Simulation summary

CsScS2 [C2/c]
functional: PBEsol
electron effective mass: 1.43 electron masses

TaRuAs [F-43m]
functional: MS2
hole mass (harmonic mean over directions): 0.632 m_e

wurtzite-stannite Cu₂ZnSiS₄
functional: HSE06
calculated smallest direct gap: 2.715 eV
experimental value: smallest direct gap 3.32 eV (wurtz-stannite, 300 K)

ScInZr₂O₄ [Cmmm, no. 65]
functional: r²SCAN
density: 6.393 g/cm³
mean distance to the nearest neighbour: 2.183 Å
lattice constant a: 6.801 Å
lattice constant b: 10.15 Å
lattice constant c: 3.056 Å
mean distance from the O site to its 6 nearest neighbours: 2.384 Å

ZrMnZn₄ [F4̄3m, no. 216]
functional: r2SCAN+rVV10
formation energy: -0.20 eV per atom

Cu₂SiS₃ [Imm2, no. 44]
functional: LDA
calculated smallest direct gap: 0.215 eV
experimental value: Cu2SiS3 (Cc): band gap 2.56 eV (powder)

CaAl2GaSi [I4mm], on the lattice of BaAl2GaSi
functional: HSE06
calculated band gap: 0.00 eV

Hf2TaIrO8 [Cmm2]
functional: DSH
calculated band gap: 3.19 eV

VAg2 [Cmcm]
functional: PBEsol
remark: not the ground state; without LO-TO splitting
highest zone-center phonon: 210 cm⁻¹

Pt₃O₈ [R3̄, no. 148]
functional: PBEsol
remark: without LO-TO splitting
highest zone-center phonon: 680 cm⁻¹

Au₂Ag₃ [I4/mmm, no. 139], P = 3 GPa
functional: HSE06
calculated band gap: 0.00 eV

Al₅P₂As₂Sb [R3m, no. 160]
functional: PBEsol
remark: without LO-TO splitting
highest zone-center phonon: 444 cm⁻¹

ordered TaMo₁.₅W₀.₅ [Cmmm, no. 65]
functional: r2SCAN+SOC
calculated band gap: 0.00 eV

Mg₈Te₇O [P3m1, no. 156]
functional: mBJ
remark: doubtful
hole mass (harmonic mean over directions): 0.687 m_e

TiNbCu₃Al [Amm2, no. 38]
functional: BEEF-vdW
volume: 14.6 Å³ per atom

Sr₂GeO₄ [I4/mmm, no. 139], (001) in-plane biaxial strain of +0.5%
functional: r²SCAN
energy relative to the unstrained cell: 0.374 meV/atom
mean in-plane stress, positive in tension: 1.177 GPa